formula  space group  system  theory  remark  result  experimental value
chalcopyrite CuGaS2  I-42d  Se substituting for Ga, 10% Se  SOGGA  -  total spin moment per cell 1 Bohr magnetons; maximum local spin moment 0.187 Bohr magnetons  -
Nb$_3$Te$_4$  P6$_3$/m  substitutional vanadium impurity at the Nb site, 1 in every 12 substituted  hybrid DFT (HSE06)  -  substitution energy E$_{sub}$ 0.54 eV  -
Sc$_3$Pd$_2$  R$\bar{3}$  Lu$_{\mathrm{Sc}}$ (10-fold site), 1 in every 18 substituted  r²SCAN+SOC  -  substitution energy E$_{sub}$ 0.01 eV  -
Zr2TiNbN4  P4mm  -  hybrid DFT (HSE06)  -  calculated energy band gap 0.00 eV  -
Y$_2$ScInN$_4$  Pmm2  -  hybrid DFT (HSE06)  -  formation enthalpy -1.33 eV per atom  -
MgCd$_2$S$_2$Se  Imm2  As$_{\mathrm{Se}}$, 1 in every 5 substituted  DFT (LDA)  -  total spin moment per cell 0.995 Bohr magnetons; maximum local spin moment 0.232 Bohr magnetons  -
Pd$_3$NiGe$_4$  Pm  Sn$_{\mathrm{Ge}}$ (next to 2 Ge, 2 Ni and 4 Pd), 1 in every 16 substituted  AM05  -  density of states N(E) averaged over approximately E$_F$ ± 0.4 eV 0.307 states/eV per atom  -
SrHf$_2$N$_3$  Immm  -  r²SCAN+SOC  -  density of states N(E) averaged over approximately E$_F$ ± 0.4 eV 0.253 states/eV per atom  -
InSn5  -  (010) film, about 14 Å thick ({110} on the underlying tetragonal axes), with Pb for the outermost Sn  DFT-PBEsol  -  average nearest-neighbor distance 3.192 Å; thickness between the outermost atoms 12.13 Å; distance from a substituent to the closest unsubstituted atom of the slab 3.172 Å  -
BaPb$_7$Si$_4$O$_{16}$  Pm  -  DFT (r2SCAN)  -  calculated density 7.452 g/cm3; average nearest-neighbor distance 1.838 Å; lattice parameter a 7.451 Å; cell parameter along the b axis 5.556 Å; c lattice constant 10.53 Å; angle between the a and c axes of the conventional cell 90.57 deg  -
Y$_5$IrZn$_4$  P4/mmm  -  DFT (r2SCAN)  -  average volume per atom 22.1 A^3/atom  -
MgHgZn$_2$Te$_4$  I$\bar{4}$2m  -  DFT-PBEsol  -  calculated energy band gap 0.91 eV  -
TiTa$_2$NbC$_4$  I$\bar{4}$m2  -  DFT (r2SCAN)  -  formation enthalpy -0.85 eV per atom  -
Zr2Ta3Ge4  P21/c  (010) surface, 13.9 Å film  HSE12  -  calculated energy band gap 0.00 eV  -
ordered LaGa$_{0.5}$Al$_{2.5}$  Amm2  -  AM05  -  density of states N(E) averaged over approximately E$_F$ ± 0.4 eV 0.343 states/eV per atom  -
Ba4Ru3O10  Cmce  -  DFT (r2SCAN)  -  lattice parameter a 5.803 Å; cell parameter along the b axis 13.24 Å; c lattice constant 13.08 Å  a = 5.782, b = 13.279, c = 13.088 Å (300 K, neutron powder diffraction, on the paper's own axes)
MgZrO3  R-3  (11-20) surface, 10.7 Å film  hybrid DFT (HSE06)  -  average nearest-neighbor distance 2.009 Å; film thickness t from the outermost nuclear positions 9.927 Å; shortest interatomic distance d$_{min}$ 1.870 Å  -
Hf3S2SeTe3  Cm  sheet, 1 layer  r²SCAN+D3(BJ)  doubtful: the gap is so narrow that the bands may be crossed or inverted  calculated energy band gap 0.10 eV  -
Cs$_2$TlMnCl$_6$  Fm$\bar{3}$m  (110) surface plane, thickness t = 14.9 Å  DFT (LDA)  -  density of states N(E) averaged over approximately E$_F$ ± 0.2 eV 0.194 states/eV per atom; spin polarization around the Fermi energy 100 %; maximum local spin moment 4.128 Bohr magnetons  -
Fe$_2$Ga$_2$S$_5$  P6$_3$/mmc  two-dimensional (2D) nanosheet, 2 layers thick  HISS  not the ground state  total magnetic moment per atom 0.89 μB/atom  -
HfSTe  P3m1  two-dimensional (2D) nanosheet, 1L  rVV10  -  density of states N(E) averaged over approximately E$_F$ ± 0.2 eV 0.242 states/eV per atom  -
GeAsSe  C2/m  sheet, 1 layer  r²SCAN+D3(BJ)  -  VBM depth below vacuum 4.91 eV  -
InSb$_5$Te$_9$  Cm  -  HISS  -  calculated smallest direct gap 0.805 eV  -
CsRb$_3$Zn$_2$Sn$_2$  Pm  Li$_{\mathrm{Zn}}$, 1 in every 8 substituted  r²SCAN+D3(BJ)-ATM  doubtful: it includes the strain energy of another functional's geometry  substitution energy E$_{sub}$ 0.24 eV  -